- TaNbC₂ (tantalum niobium carbide) (C2/m, #12), C2/m-ordered: DFT-PBE volume 11.2 Å³/atom
- ScZn₂Te₃H (P6̄m2, #187): optB88-vdW volume 21.4 Å³/atom
- 2H-molybdenum disulphide: rev-vdW-DF2 volume 17.9 Å³/atom [lab value: volume = 17.86 Å³/atom (diffraction)]
- GeSb₂S₂Te₂ (R3m, #160), (0001) in-plane biaxial strain of +2%: DFT (LDA) volume 25.8 Å³/atom
- Sr₃HfTi₂O₉ (strontium hafnium titanium oxide) (Cmmm, #65), (001) in-plane biaxial strain of +2%: DFT-PBEsol volume 12.9 Å³/atom
- intermetallic TiMo₃Co₈ (P4̄m2, #115), (001) in-plane biaxial strain of +1%: DFT-PBEsol volume 11.8 Å³/atom
- BaAl2Si2 (Pnma), -2.25% biaxial strain in the (001) plane: PET-OMAD-S (machine-learned potential) volume 22.1 Å³/atom [lab value: unstrained BaAl2Si2 (Pnma): volume = 23.16 Å³/atom (298 K, diffraction)]
- TiAl₃O₆ (titanium aluminum oxide) (R3, #146), (0001) in-plane biaxial strain of +1.5%: DFT-PBEsol volume 9.3 Å³/atom